Q: What does DFT (PBE) give for In3AlP2Sb2 [R3m]?
A: The calculated band gap is 0.00 eV.

Q: What does DFT (PBEsol) give for HfZrSe4 [R-3m] (-1.5% biaxial strain parallel to (0001))?
A: The volume is 20.7 Å³/atom.

Q: What does DFT (PBE) give for ZrSiO4 [C2] (on the lattice of GeSiO4) (remark: doubtful)?
A: The calculated band gap is 5.04 eV.
When unstrained ZrSiO4 (I41/amd) is measured, the band gap is 7.1 eV (estimate from synchrotron-excited luminescence spectra).

Task: estimate the GW (G0W0@PBE) result for 2H-copper gallium oxide [P6_3/mmc] (-0.5% biaxial strain parallel to (0001)).
Answer: calculated smallest direct gap 2.678 eV
In experiments on unstrained CuGaO2 (Pna21), the band gap is 1.47 eV (powder, diffuse reflectance absorption edge).

Task: estimate the HSE06@PBE result for Bi5SbSe2Te7 [P3m1] (+0.5% biaxial strain in the (0001) plane).
Answer: calculated band gap 0.33 eV

Q: What does PBE+D3(BJ) give for WMoS4 [P-6m2]?
A: The volume is 17.3 Å³/atom.

Q: What does DFT (PBE) give for K2TaNbO6 [P4mm] (+1.5% uniaxial strain along [100]) (remark: doubtful)?
A: The hole mass (harmonic mean over directions) is 1.570 m_e.

Task: estimate the PBE+D3(BJ) result for WTiSe2Te2 [P3m1].
Answer: calculated band gap 0.00 eV

Task: estimate the DFT (PBEsol) result for Pb2RuGeO6 [I4/m].
Answer: volume 11.8 Å³/atom

Task: estimate the PBEsol+SOC result for B2 iron rhodium [Pm-3m].
Answer: net magnetic moment 2.10 μB/atom
In experiments on it, the saturation moment per atom is 1.85 μB (CsCl-type, polycrystal, 52.0 at.% Rh; high-temperature ferromagnetic phase, extrapolated to 0 K, magnetization).

Q: What does revPBE give for YScIn2N4 [Cm] (+2% biaxial strain in the (100) plane, other dimensions held)?
A: The calculated band gap is 0.99 eV.

Q: What does DFT (PBE) give for indium phosphide?
A: The mean electron effective mass is 0.04 m_e.
Experimentally, it has an electron mass of 0.077 m_e (at Γ).

Task: estimate the LAK result for MoReS4 [P-6m2].
Answer: calculated band gap 0.00 eV

Task: estimate the HSE06@PBE result for InGaO3 [R32] (-2.25% biaxial strain parallel to (0001)).
Answer: calculated smallest direct gap 3.166 eV
In experiments on unstrained InGaO3 (β-Ga2O3 type, C2/m), the band gap is 3.3 eV (approximate).

Task: estimate the PBE+D3(BJ) result for In3GaTe4 [P3m1] (-1% biaxial strain in the (0001) plane).
Answer: volume 33.0 Å³/atom

Task: estimate the DFT (r2SCAN) result for Zr3Nb2N5 [R-3m].
Answer: volume 11.5 Å³/atom

Task: estimate the PET-OMAD-S (machine-learned potential) result for HfTi3O8 [Pm].
Answer: volume 17.4 Å³/atom

Task: estimate the CHGNet 0.3.0 (machine-learned potential) result for Na2FBr [Pmmn].
Answer: volume 20.5 Å³/atom

Q: What does PET-MAD-S 1.6 (machine-learned potential) give for YNbCS [R3m] (3 GPa)?
A: The volume is 15.5 Å³/atom.

Task: estimate the DFT (PBE) result for gamma-Nb4N3.
Answer: lattice constant a 4.400 Å, lattice constant c 8.651 Å, density 8.203 g/cm³, mean distance to the nearest neighbour 2.178 Å, shortest distance from Nb to its first shell of neighbours 2.163 Å and longest distance from Nb to its first shell of neighbours 2.200 Å
In experiments on it, a = 4.386, c = 8.683 Å (γ). In experiments on NbN0.75 (alloy, γ, I4/mmm), the density is 8.32 g/cm³ (pycnometric).

Task: estimate the DFT (PBEsol) result for Ge3Si5 [Cm].
Answer: shortest distance from Si to its first shell of neighbours 2.341 Å and longest distance from Si to its first shell of neighbours 2.407 Å

Q: What does CHGNet 0.3.0 (machine-learned potential) give for WMoS3O [P1]?
A: The shear modulus (Hill average) is 35.68 GPa, the Young's modulus (Hill average) is 94.37 GPa, the highest zone-centre vibration of the computed cell is 541.2 cm⁻¹, the Poisson's ratio (Hill average) is 0.323, the longitudinal speed of sound in a polycrystal is 4.660 km/s and the transverse speed of sound in a polycrystal is 2.385 km/s.

Task: estimate the DFT (PBEsol) result for In2O3 [P-4m2] (on the lattice of Gd2O3).
Answer: lowest optical phonon at the zone centre (negative if imaginary) -140.1 cm⁻¹

Q: What does MACE-MPA-0 (machine-learned potential) give for cerussite (lead carbonate) [Pnma]?
A: The volume is 14.4 Å³/atom.
As measured, it has a volume of 13.54 Å³/atom (diffraction).

Task: estimate the LAK result for a sheet of MoTe2 (+4% biaxial strain in its plane).
Answer: electron affinity 4.29 eV

Q: What does DFT (PBEsol) give for Cd3HgTe4 [Cm] (-0.5% biaxial strain in the (010) plane)?
A: The longest distance from Te to its first shell of neighbours is 2.818 Å and the strain normal to the (010) plane is 0.521 %.

Q: What does DFT (r2SCAN) give for rock-salt SrO [Fm-3m]?
A: The volume is 17.3 Å³/atom.
Measurements on it find a volume of 17.19 Å³/atom (298 K, diffraction).

Q: What does DFT (PBEsol) give for Co5Cu [P-62m] (+1.2% uniaxial strain along [1-100]) (remark: doubtful)?
A: The uniaxial stress, positive in tension is 3.357 GPa.

Task: estimate the DFT (PBE) result for a sheet of NbReS4.
Answer: hole mass (harmonic mean over directions) 2.318 m_e

Task: estimate the PET-OMat-S (machine-learned potential) result for Ga2AsSb [P-4m2].
Answer: formation energy -0.21 eV/atom

Q: What does DFT (PBEsol) give for calcium carbide [P-1] (initial structure: P-1, variant 2)?
A: The energy relative to the I4/mmm structure is 1.98 meV/atom.

Task: estimate the DFT (r2SCAN) result for Ru9Pt [P-6m2] (-1% biaxial strain in the (10-10) plane).
Answer: lattice constant c 21.28 Å, density 13.58 g/cm³, mean distance to the nearest neighbour 2.609 Å, shortest distance from Ru to its first shell of neighbours 2.577 Å, longest distance from Ru to its first shell of neighbours 2.750 Å and strain normal to the (10-10) plane 0.709 %